Simulation summary

4H-SZn, +1.6% equibiaxial strain in (0001) | GGA-PBE | cell volume per atom 20.7 A^3/atom [experiment: unstrained SZn (4-layer polytype, P63mc): volume 19.81 Å³/atom (diffraction)]
BrClO2Sb2, two-dimensional crystal | DFT-LDA (remark: doubtful) | hole eff. mass (directional harmonic avg.) 0.657 m0
rutile GeO2 in P4_2/mnm, No. 136, -1% equibiaxial strain in (001) | GGA-PBE | cell volume per atom 9.6 A^3/atom [experiment: unstrained GeO2 (P42/mnm): volume 9.23 Å³/atom (diffraction)]
Rb4TiSe4 in P-43m, on the lattice of Cs4TiSe4 | GGA-PBEsol | calculated band gap E_g 2.20 eV
AlO3Sc in R3c, No. 161 | AM05 | cell volume per atom 9.8 A^3/atom [experiment: AlO3Sc (Pnma): volume 9.30 Å³/atom (293 K, diffraction)]
YAlSe3 in R-3c | GGA-PBE (remark: doubtful: it includes the strain energy of another functional's geometry) | relative total energy (Imma phase taken as zero) 23.64 meV atom⁻¹
K6S4Zn in P6_3mc, No. 186 | r2SCAN+D3(BJ) (remark: doubtful) | hole eff. mass (directional harmonic avg.) 1.561 m0
SSe2TeZn4 in Amm2, No. 38 | Stillinger-Weber (force field) | relative energy vs. I-42m ordering 19.83 meV atom⁻¹
BiSbSeTe2 in C2/m, No. 12, +0.8% equibiaxial strain in (100) | r2SCAN+D3(BJ) | cell volume per atom 32.2 A^3/atom
HfZrSi2O8 in I-4m2, -0.8% uniaxial strain along [100] | GGA-PBEsol | c 5.988 Å | crystal density 5.841 g/cm³ | mean nearest-neighbor separation 1.709 Å | distance from oxygen to the closest atom in its first coordination shell 1.630 Å | distance from O to its farthest first-shell neighbor 1.632 Å | average lateral strain 0.148 %
PtPdSe4 in P21/c, -1% biaxial strain in the (001) plane | rev-vdW-DF2 | a-axis length 5.864 Å | cell length b 7.713 Å | c 5.813 Å | crystal density 7.799 g/cm³ | mean nearest-neighbor separation 2.442 Å | distance from selenium to the closest atom in its first coordination shell 2.435 Å
Ge2SiTa3 in P-3m1, No. 164 | GGA-PBEsol | density of electronic states g(E) within roughly 0.2 eV on either side of the Fermi level 0.655 states/eV per atom
α-Ti in P6_3/mmc, No. 194 | GGA-PBEsol (remark: without LO-TO splitting) | highest optical phonon frequency at Γ 197 cm-1
hcp Ni in P6_3/mmc, No. 194, -1.5% equibiaxial strain in (0001) | GGA-PBEsol | a-axis length 2.410 Å | c 4.057 Å | crystal density 9.552 g/cm³ | mean nearest-neighbor separation 2.410 Å | distance from nickel to the closest atom in its first coordination shell 2.410 Å | distance from Ni to its farthest first-shell neighbor 2.460 Å [experiment: unstrained Ni (Fm-3m): density 8890 kg/m³, or 8.89 g/cm³ (298 K, 99.6% pure); unstrained Ni (α, hcp, P63/mmc): a = 2.495, c = 4.088 Å (298 K)]
GeC5Si2 in Cm | mBJ | calculated smallest direct gap 2.511 eV
CdCl4Mn, two-dimensional crystal, +1.2% in-plane biaxial strain | HSE06 hybrid DFT | calculated band gap E_g 4.65 eV